{"compound": "Ni2CuAl", "space_group": "P4/mmm", "method": "PET-OMat-S (machine-learned potential)", "elastic constant C44 [GPa]": 121.8, "VRH Poisson's ratio": 0.296, "isotropic aggregate VP [km s⁻¹]": 6.073, "polycrystalline shear wave velocity [km s⁻¹]": 3.270, "θD^el [K]": 481.4}
{"compound": "Hf2CN", "space_group": "#58", "method": "HSE06 hybrid DFT", "atomic volume [A^3/atom]": 12}
{"compound": "Fe5W3", "space_group": "#123", "method": "DFT (PBEsol)", "polycrystalline shear wave velocity [km s⁻¹]": 2.613, "θD^el [K]": 375.4}
{"compound": "Fe2AsPTe2", "space_group": "#2", "method": "N12", "electron effective mass m* [m₀]": 0.92}
{"compound": "SrMg5N2Sb2", "space_group": "I4/mmm", "method": "DFT-LDA", "polycrystalline shear modulus in the Voigt-Reuss-Hill approximation [GPa]": 60.50, "Hill Young's modulus EH [GPa]": 145.2, "frequency of the highest optical mode at Γ in the computed cell [cm-1]": 497.7, "VRH Poisson's ratio": 0.200, "isotropic aggregate VP [km s⁻¹]": 5.953, "polycrystalline shear wave velocity [km s⁻¹]": 3.645}
{"compound": "Ta2W4Ti", "space_group": "R-3m", "method": "DFT (PBEsol)", "remark": "without LO-TO splitting", "top zone-centre optical mode [cm-1]": 275}
{"compound": "InP", "system": "ε_biax = -1% in the (110) plane", "method": "DFT (PBEsol)", "atomic volume [A^3/atom]": 25, "lab value": "unstrained InP (F-43m): volume 25.03 Å³/atom (diffraction)"}
{"compound": "cubic Na3PSe4", "method": "DFT (PBEsol)", "atomic volume [A^3/atom]": 24}
{"compound": "NiAs-type CuSn", "space_group": "#194", "system": "ε_biax = -2.4% in the (10-10) plane", "method": "PET-OMAD-S (machine-learned potential)", "remark": "without LO-TO splitting", "top zone-centre optical mode [cm-1]": 269}
{"compound": "MoPd4", "space_group": "#166", "method": "MACE-MPA-0 (machine-learned potential)", "atomic volume [A^3/atom]": 16}
{"compound": "ZrSe2I2", "space_group": "#12", "method": "MACE-MPA-0+D3(BJ) (machine-learned potential)", "B0 [GPa]": 24}
{"compound": "MoP2", "space_group": "Cmc21", "system": "-1% biaxial strain in the (100) plane", "method": "r2SCAN+rVV10", "electronic density of states near the Fermi level (within about 0.2 eV) [states/eV per atom]": 0.165, "elastic strain energy [meV atom⁻¹]": 3.999, "⟨σ∥⟩ (tension positive) [GPa]": -4.336}